Computed values

CaBe(CO3)2 [P-421m] / G0W0 with the Bethe-Salpeter equation (from r2SCAN) (remark: estimated for the indirect exciton, with the direct one at 6.33 eV) / calculated Eg^opt (G0W0+BSE) 6.19 eV
MgCd₃Te₄ [P4̄3m] / G0W0 with the Wannier-Mott model (from r2SCAN) (remark: with the binding by the Wannier-Mott model) / calculated Eg^opt (G0W0+BSE) 2.29 eV / lowest direct excitonic transition energy from G₀W₀ and the Bethe–Salpeter equation 2.29 eV
CsMgF₃ [Pm3̄m] / G0W0 with the Bethe-Salpeter equation (from r2SCAN) / calculated Eg^opt (G0W0+BSE) 10.41 eV / lowest direct excitonic transition energy from G₀W₀ and the Bethe–Salpeter equation 10.41 eV / calculated exciton binding energy Eb accounted for in the optical band gap 1.03 eV
Bi2Ga4O9 [Pbam] / G0W0 with the Bethe-Salpeter equation (from r2SCAN) / calculated Eg^opt (G0W0+BSE) 4.48 eV / lowest direct excitonic transition energy from G₀W₀ and the Bethe–Salpeter equation 4.50 eV / calculated exciton binding energy Eb accounted for in the optical band gap 0.40 eV; vs measured: band gap 2.75 eV (powder)
Cs₂Mg₂Be₃F₁₂ [P2₁3] / G0W0 with the Bethe-Salpeter equation (from r2SCAN) / calculated Eg^opt (G0W0+BSE) 11.47 eV / lowest direct excitonic transition energy from G₀W₀ and the Bethe–Salpeter equation 11.48 eV / calculated exciton binding energy Eb accounted for in the optical band gap 1.26 eV
Nd₂NI₃ [P1̄] / G0W0 with the Bethe-Salpeter equation (from r2SCAN) (remark: 4f levels left out) / calculated Eg^opt (G0W0+BSE) 3.80 eV / lowest direct excitonic transition energy from G₀W₀ and the Bethe–Salpeter equation 3.83 eV / calculated exciton binding energy Eb accounted for in the optical band gap 0.47 eV
C₂₀H₁₈O₂N₄ [C2/m] / G0W0 with the Bethe-Salpeter equation (from r2SCAN) (remark: estimated for the indirect exciton, with the direct one at 2.05 eV) / calculated Eg^opt (G0W0+BSE) 1.84 eV
MgAl(PO₄)F₂ [Pna2₁] / G0W0 with the Bethe-Salpeter equation (from r2SCAN) / calculated Eg^opt (G0W0+BSE) 9.08 eV / lowest direct excitonic transition energy from G₀W₀ and the Bethe–Salpeter equation 9.08 eV / calculated exciton binding energy Eb accounted for in the optical band gap 1.02 eV